Computed values

Experiment gives Li2SnS3 (C2/c) a band gap of 2.38 eV. We ran PBEsol+D3(BJ) on Li2SnS3 [Imm2, orthorhombic] and found that its computed bandgap energy is 1.5 eV.
When Au3Zn [P4/mmm] is calculated with HSE12, the computed bandgap energy is 0.0 eV.
As measured, unstrained TeO3 (VF3-type rhombohedral (phase I, beta-TeO3), R-3c) has a band gap of 3.25 eV (powder). We ran r2SCAN on TeO3 [R-3c, rhombohedral] (+3% [0001] uniaxial strain) and found that its computed bandgap energy is 1.7 eV.
We ran r2SCAN on ordered Cs0.5Li0.5H [R3m, rhombohedral] and found that its computed bandgap energy is 2.8 eV.
When Cd3Sb2S4Te2 [R-3m, rhombohedral] (fixed Ca3Sb2S4Te2 cell) is calculated with HSE06, the computed bandgap energy is 1.1 eV.
We ran RS-DDH+SOC on Ti3N2O3 [Cmcm, orthorhombic] and found that its computed bandgap energy is 2.6 eV.
We ran HSE06 on CuCdAs [P63mc, hexagonal] and found that its computed bandgap energy is 0.0 eV.
When ZrGaZn2 [I4/mmm, tetragonal] is calculated with r2SCAN-L, the computed bandgap energy is 0.0 eV.
When Zr2VW [R-3m] is calculated with PBEsol, the computed bandgap energy is 0.0 eV.
When KGaO2 [I-42d, tetragonal] is calculated with OFR2, the computed bandgap energy is 3.2 eV.
When Al3P2As [I-4m2, tetragonal] (ε_biax = +2% in the (001) plane) is calculated with r2SCAN+D4, the computed bandgap energy is 1.6 eV.
When LaPd2As2 (collapsed 122 structure) is measured, the band gap is 0 eV (a metal, no gap). We ran HSE06 on LaPd2As2 [Fmmm, orthorhombic] and found that its computed bandgap energy is 0.0 eV.
We ran r2SCAN on Ru3RhAu4 [C222, orthorhombic] and found that its computed bandgap energy is 0.0 eV.
Experiment gives unstrained CuAl (C2/m) a band gap of 0 eV (metallic, no gap). When CuAl [Pmma, orthorhombic] (fixed AgAl cell) is calculated with PBEsol, the computed bandgap energy is 0.0 eV.
We ran AM05+U on SrCdCu4O6 [Pmm2, orthorhombic] (ε_biax = +2.4% in the (001) plane) and found that its computed bandgap energy is 0.0 eV.
When Zr3V2NbN6 [P3m1, trigonal] is calculated with r2SCAN, the computed bandgap energy is 0.0 eV.